DFT results

* CdO [F-43m], +1.5% biaxial strain in the (001) plane, other dimensions held: LDA calculated bandgap 0.00 eV; vs measured: CdO (Fm-3m): optical gap = 2.3 eV (undoped)
* Ag₄In [P-6m2], +3.6% biaxial strain in the (0001) plane: r2SCAN calculated bandgap 0.00 eV
* rubidium hydroxide [Cmcm], -1% biaxial strain in the (001) plane: PBE calculated bandgap 2.93 eV
* W3S5Se [Cm], +3% biaxial strain in the (001) plane: HSE06@PBE calculated bandgap 1.04 eV
* WMo [Cmme], at 3 GPa: PBE calculated bandgap 0.00 eV
* YInN₂ [P-4m2]: PBE calculated bandgap 0.60 eV
* HfSSe [P3m1], +4.5% shear strain between [1-100] and [11-20]: HSE06 calculated bandgap 1.14 eV
* cubic perovskite lead metastannate: r2SCAN calculated bandgap 2.22 eV; vs measured: PbSnO3 (Fd-3m): band gap = 2.8 eV (powder, UV-vis diffuse reflectance)
* Zn₂SnSiO₆ [R3]: vdW-DF calculated bandgap 2.03 eV
* Bi₃SbS₃Te₃, free-standing 2D crystal, -2% biaxial strain in its plane: HSE06@PBE calculated bandgap 1.43 eV
* MgZnO2 [P3m1]: PBE0@PBE calculated bandgap 4.14 eV; vs measured: MgZnO2 (alloy, P63mc): band gap = 4.5 eV (film)
* GaTaAs₂Br₂ [Pm], at 1.5 GPa: LDA calculated bandgap 0.28 eV
* PbBrI [R3m], +2.4% biaxial strain in the (0001) plane: GLLB-SC calculated bandgap 4.16 eV
* Sc₂CaS₄ [I4₁/amd], on the lattice of Lu2CaS4: PBE calculated bandgap 1.98 eV
* PbCdSe₂ [R-3m]: PBE calculated bandgap 0.35 eV
* LiRh [P-6m2], -1% biaxial strain in the (0001) plane: r2SCAN calculated bandgap 0.00 eV; vs measured: unstrained LiRh (P-6m2): band gap = 0 eV (a metal, no gap)
* tetragonal AGS: PW91 calculated bandgap 0.92 eV; vs measured: band gap = 2.7 eV (77 K, photoluminescence excitation)
* cubic stannic oxide [Pa-3]: HSE06@PBE calculated bandgap 1.94 eV; vs measured: SnO2 (rutile, P42/mnm): band gap = 3.8 eV (powder, UV-vis-NIR diffuse reflectance)
* tin diiodide, free-standing 2D crystal: HSE06 calculated bandgap 2.73 eV
* copper(I) aluminate [R-3m]: HSEsol calculated bandgap 2.40 eV
* Rb₂VPAs [Immm], at 4.5 GPa: LDA calculated bandgap 0.00 eV
* baddeleyite-type titania: GW (G0W0@PBE) calculated bandgap 3.58 eV; vs measured: TiO2 (tetragonal): band gap = 3.1 eV
* ScInGa₂O₆ [R3], +1.5% biaxial strain in the (0001) plane, other dimensions held: r2SCAN calculated bandgap 2.96 eV
* CsRbAgInCl₆ [F-43m], on the lattice of CsRbAgInBr6: PBE calculated bandgap 1.17 eV